CaAuSb (space group P6$_{3}$mc, No. 186)
functional: GGA-PBEsol
elastic stiffness c33: 66.02 GPa
elastic stiffness c44: 39.44 GPa
Poisson's ratio ν$_{H}$ in the Hill approximation: 0.282
polycrystalline longitudinal sound velocity: 3.584 km s⁻¹
polycrystalline transverse sound velocity: 1.976 km s⁻¹
Debye characteristic temperature from elastic data: 228.1 K

SnSeS (space group P2/m)
functional: r2SCAN+D3(BJ)
average distance from the Sn site to its 6 nearest neighbors: 2.641 Å

AgInTe2 (space group I-42d), +2.25% uniaxial strain along [110]
functional: GGA-PBEsol
mean atomic volume: 33 Å³/atom
experiment: unstrained AgInTe2 (I-42d): volume 33.02 Å³/atom (diffraction)

Fr$_{3}$CsBr$_{4}$Cl$_{4}$ (space group Amm2, No. 38)
functional: GGA-PBEsol
remark: without LO-TO splitting
top zone-centre optical mode: 241 cm-1

Sc$_{2}$NO (space group R$\bar{3}$m, No. 166)
functional: MACE-MPA-0 (machine-learned potential)
G$_{VRH}$: 119.1 GPa
E$_{VRH}$: 289.4 GPa
elastic stiffness c11: 333.4 GPa
elastic stiffness c12: 90.01 GPa
elastic stiffness c13: 92.92 GPa
elastic stiffness c33: 305.1 GPa

K$_{2}$AgOI (space group P4/mmm, No. 123)
functional: GGA-PBEsol
frequency of the lowest Γ-point optical mode (negative values denote imaginary frequencies): 37.68 cm-1
relative permittivity ε$_{r}$ (electronic contribution, averaged over directions): 4.032
long-wavelength index of refraction (isotropic average): 2.008
double refraction (n$_{e}$ − n$_{o}$): 0.168

Ba$_{2}$Pb$_{2}$SbSe$_{2}$Br (space group I4/mmm, No. 139)
functional: optB88-vdW
mean atomic volume: 37 Å³/atom

B2 BaTe, (001) in-plane biaxial strain of -1%
functional: GGA-PBEsol
remark: doubtful
ε$_{s}$: 28

ScAgCuGa (space group F$\bar{4}$3m, No. 216)
functional: SevenNet-l3i5 (machine-learned potential)
remark: without LO-TO splitting
top zone-centre optical mode: 206 cm-1

Ti$_{3}$Co$_{2}$Ir$_{3}$ (space group P$\bar{6}$2m, No. 189)
functional: PET-OMat-S (machine-learned potential)
frequency of the lowest Γ-point optical mode (negative values denote imaginary frequencies): 47.19 cm-1

KAu2PSe4 (space group I222), at 1.5 GPa
functional: r²SCAN
remark: without LO-TO splitting
top zone-centre optical mode: 421 cm-1

LaPtSi (space group I4$_{1}$md, No. 109), -1.5% biaxial (001) strain at constant perpendicular cell length
functional: r²SCAN
remark: without LO-TO splitting
top zone-centre optical mode: 342 cm-1

Be2Sn2P3As (space group C2), +1.2% biaxial strain in the (001) plane
functional: GGA-PBEsol
mean atomic volume: 20 Å³/atom

ScNb$_{3}$ (space group P6$_{3}$/mmc, No. 194)
functional: HSE
theoretical bandgap energy: 0.0 eV

PtRhB$_{2}$ (space group I$\bar{4}$m2, No. 119)
functional: AM05
formation enthalpy: 0.0 eV/atom

Al$_{2}$S$_{3}$ (space group R$\bar{3}$, No. 148)
functional: GGA-PBEsol
theoretical direct band gap: 2.350 eV
experiment: Al2S3 (α, P61): band gap 4.1 eV (300 K)